DFT results

hybrid DFT (HSE06) run on Al₃NPAs (No. 44), -3% (001) biaxial strain, out-of-plane dimension fixed finished: calculated Eg (direct) = 0.992 eV
hybrid DFT (HSE06) run on Cu₃AsTe₂Se₂ (No. 5) (remark: doubtful) finished: calculated Eg (direct) = 0.259 eV
r²SCAN0 run on Zn₂Hg₂CdTe₅ (No. 44) finished: calculated Eg (direct) = 1.727 eV
M06-SX run on Ga₅P₂As₃ (No. 5) finished: calculated Eg (direct) = 2.068 eV [measured: GaAs0.6P0.4 (alloy, F-43m): band gap = 1.91 eV (300 K)]
HSE06+D3(BJ) run on Sn₃TiS₃Se₅ (No. 156) finished: calculated Eg (direct) = 1.192 eV
DFT (r2SCAN) run on Ga₅P₂AsBi₂ (No. 5) finished: calculated Eg (direct) = 0.264 eV
LDA (VWN) run on Sr₂AlNbO₆ (strontium aluminum niobate) (No. 225) finished: calculated Eg (direct) = 3.083 eV
hybrid DFT (HSE06) run on Cd₄BeS₅ (No. 82), at a pressure of 2 GPa finished: calculated Eg (direct) = 2.682 eV